Crystal	Symmetry	Functional	Longitudinal speed of sound in a polycrystal [km/s]	Transverse speed of sound in a polycrystal [km/s]	Elastic Debye temperature [K]	experimental value
L12 Ni3Pd	Pm-3m	MACE-MPA-0 (machine-learned potential)	5.676	3.026	438.1	-
Pd	Fm-3m	DFT-PBEsol	4.741	2.053	283.0	longitudinal speed of sound = 4540 m/s (fcc, 293 K), transverse speed of sound = 1900 m/s (fcc), Debye temperature = 274 K (compiled low-temperature limit)
Al4 As3 Sb1	P-43m	MACE-MPA-0 (machine-learned potential)	5.391	2.825	322.9	-
γ-copper monobromide	-	r2SCAN+D4	3.531	1.431	171.4	longitudinal speed of sound = 3.33 km/s (single crystal, low temperature, resonant Brillouin scattering), Debye temperature = 161 K (single crystal, calorimetric, adiabatic calorimetry from 5 K)